According to derived from a Pourbaix diagram (r2SCAN+U, with tabulated energies of ions and oxides), monoclinic Mn3Ca2O8 (C2/m) has a max. ΔG_pbx per Mn atom (pH 14, 0.6 to 1.5 V) of 0.44 eV.